Calculated properties

| Crystal | Symmetry | Case | Method | Remark | Result | measured |
|---|---|---|---|---|---|---|
| rhombohedral Ag | R-3m, No. 166 | - | SCC-DFTB (tight binding) | - | volume 19 Å³ per atom | Ag (Fm-3m): volume 17.05 Å³/atom (293 K, diffraction) |
| trigonal Ge3N4 | P31c, No. 159 | - | GGA-PBE | - | energy of formation 0.0 eV per atom | Ge3N4 (phase not stated): formation enthalpy -61.9 kJ/mol (298 K) |
| tausonite (SrTiO3) | - | neutral missing Ti atom (v_Ti), supercell of 35 atoms | r²SCAN | - | net spin moment of the cell 4 μB; largest spin moment on one atom 0.390 μB | - |
| monoclinic W3Mo2 | C2/m, No. 12 | - | GGA-PBE | - | volume 16 Å³ per atom | - |
| rhombohedral CsKH2 | R-3m, No. 166 | - | HSE | - | calculated widest gap near the Fermi level 3.479 eV; calculated gap between filled and empty levels 3.479 eV | - |
| TiP-type ZrAs | P63/mmc, No. 194 | (11-20) slab, thickness t = 9.5 Å | LDA | - | work function 4.2 eV | - |
| 3C-SiC | F-43m | (110) surface, 12.3 Å film, hydrogen-capped | HSE06@PBE | - | electron affinity 2.9 eV | - |
| MoSSe | - | Se-site Cl (Cl_Se) in a sheet, with 8.33% chlorine | r²SCAN | doubtful: a missing or small moment may come from starting with too little spin, or none | work function 4.2 eV | - |
| hexagonal Pt2Si3 | P63/mmc, No. 194 | (0001) slab, thickness t = 6.0 Å | PET-OMat-S (machine-learned potential) | - | surface energy 1.0 J/m² | - |
| rhombohedral AuGaAl | R-3m, No. 166 | neutral missing Ga atom (v_Ga), 24-atom host supercell, chemical potentials taken from the elemental phases | GGA-PBEsol | doubtful | defect formation energy 1.3 eV | - |
| tetragonal Sc2AlN3 | I4/mmm, No. 139 | (110) slab, thickness t = 6.6 Å | rev-vdW-DF2 | - | electron affinity 3.0 eV | - |
| trigonal Sr2H3I | P-3m1, No. 164 | (11-20) slab, thickness t = 8.5 Å | GGA-PBE | - | surface energy 0.4 J/m² | - |